MgY3O (Pm-3m) by r2SCAN meta-GGA -> DOS near E_F (about ±0.2 eV) 0.478 states/eV per atom
ZnAg6Al (P-6m2) by LDA (VWN) -> DOS near E_F (about ±0.2 eV) 0.320 states/eV per atom
Zr2InAl (Cmmm) by r2SCAN meta-GGA -> DOS near E_F (about ±0.2 eV) 0.622 states/eV per atom, Fermi-surface average of v_F 4.647 10⁵ m/s, orientationally averaged unscreened plasma frequency 4.895 eV, mean ρ_0 × λ over crystal directions 11.82 10⁻¹⁶ Ω m²
NiAu2In4 (R-3m), using the PdAu2In4 cell parameters by HSE06 hybrid DFT -> DOS near E_F (about ±0.2 eV) 0.375 states/eV per atom
Hf2Zr2N3 (I4/mmm) by DFT-LDA -> DOS near E_F (about ±0.2 eV) 0.472 states/eV per atom
NbMoPd (P4/nmm), biaxial ε_∥ = +1%, (001) plane by DFT (PBEsol) -> DOS near E_F (about ±0.2 eV) 0.705 states/eV per atom, total energy per atom referenced to zero strain 3.348 meV per atom, average in-plane stress (σ_xx + σ_yy)/2 (tensile > 0) 3.357 GPa
NbW (Cmme) by HSE06 hybrid DFT -> DOS near E_F (about ±0.2 eV) 0.549 states/eV per atom, Fermi-surface average of v_F 7.140 10⁵ m/s
Sr2Pd3Ge (R-3m) by HSE06 hybrid DFT -> DOS near E_F (about ±0.2 eV) 0.334 states/eV per atom
Ti2Pt2Ni2InAl (P-4m2), uniaxially strained by +1% along [001] by r2SCAN meta-GGA -> DOS near E_F (about ±0.2 eV) 0.771 states/eV per atom
AlZn3 (R-3m), ε_biax = +3% in the (0001) plane, all other strains zero by r2SCAN meta-GGA -> DOS near E_F (about ±0.2 eV) 0.279 states/eV per atom, Fermi-surface average of v_F 14.38 10⁵ m/s, average in-plane stress (σ_xx + σ_yy)/2 (tensile > 0) 4.760 GPa
GeSi6C (P3m1) by SG4 -> DOS near E_F (about ±0.2 eV) 0.115 states/eV per atom
SnSi4C3Ge2 (Cm) by r²SCAN+rVV10 -> DOS near E_F (about ±0.2 eV) 0.095 states/eV per atom
Ba2PtAu (Amm2) by optB86b-vdW -> DOS near E_F (about ±0.2 eV) 0.550 states/eV per atom, Fermi-surface average of v_F 5.195 10⁵ m/s
Y3LiCu2 (P4/mmm), using the Y3PdCu2 cell parameters by DFT (PBEsol) -> DOS near E_F (about ±0.2 eV) 0.701 states/eV per atom, orientationally averaged unscreened plasma frequency 4.340 eV, ω_p (basal plane) 4.663 eV, Drude plasma frequency for light polarized along c 3.608 eV, mean ρ_0 × λ over crystal directions 12.59 10⁻¹⁶ Ω m², basal-plane ρλ 11.16 10⁻¹⁶ Ω m²
SrNi2As2 (I4/mmm) by DFT (PBEsol) -> DOS near E_F (about ±0.2 eV) 0.548 states/eV per atom
Mg4AuCu (I422) by r²SCAN+SOC -> DOS near E_F (about ±0.2 eV) 0.327 states/eV per atom
RuTeF (P3m1) by rVV10 -> DOS near E_F (about ±0.2 eV) 0.775 states/eV per atom, Fermi-surface average of v_F 1.705 10⁵ m/s, spin polarization around the Fermi energy -98.73 %, shear modulus (VRH average) 13.59 GPa, VRH-averaged elastic modulus E 37.57 GPa, stiffness matrix element C11 81.98 GPa
Ta4CO (C2/m), using the Ta4CN cell parameters by HISS -> DOS near E_F (about ±0.2 eV) 0.322 states/eV per atom
Ta4WC2N3 (P3m1) by vdW-DF -> DOS near E_F (about ±0.2 eV) 0.288 states/eV per atom
D019 Fe3Sn (P63/mmc), +1.8% shear deformation between [11-20] and [0001] by HSE06 hybrid DFT -> DOS near E_F (about ±0.2 eV) 0.306 states/eV per atom, spin polarization around the Fermi energy -21.47 %, largest atomic spin magnetic moment 3.077 μB, total energy per atom referenced to zero strain 0.264 meV per atom, shearing stress 0.586 GPa [experiment: unstrained Fe3Sn (P63/mmc): ordered moment = 2.2 μB (for Fe, saturation magnetisation)]
WB2 (R-3m) by r2SCAN meta-GGA -> DOS near E_F (about ±0.2 eV) 0.287 states/eV per atom
BaMnGe (P4/nmm), pressurized to 2 GPa by DFT (PBEsol) -> DOS near E_F (about ±0.2 eV) 0.929 states/eV per atom, spin polarization around the Fermi energy -35.13 %, largest atomic spin magnetic moment 2.311 μB [experiment: BaMnGe (P4/nmm) at ambient pressure: ordered moment = 3.7 μB (for Mn, by neutron diffraction)]
Rh3Ni2 (C2/m) by LDA+SOC -> DOS near E_F (about ±0.2 eV) 1.629 states/eV per atom
TiTaAu (P4/nmm) by DFT-LDA -> DOS near E_F (about ±0.2 eV) 0.894 states/eV per atom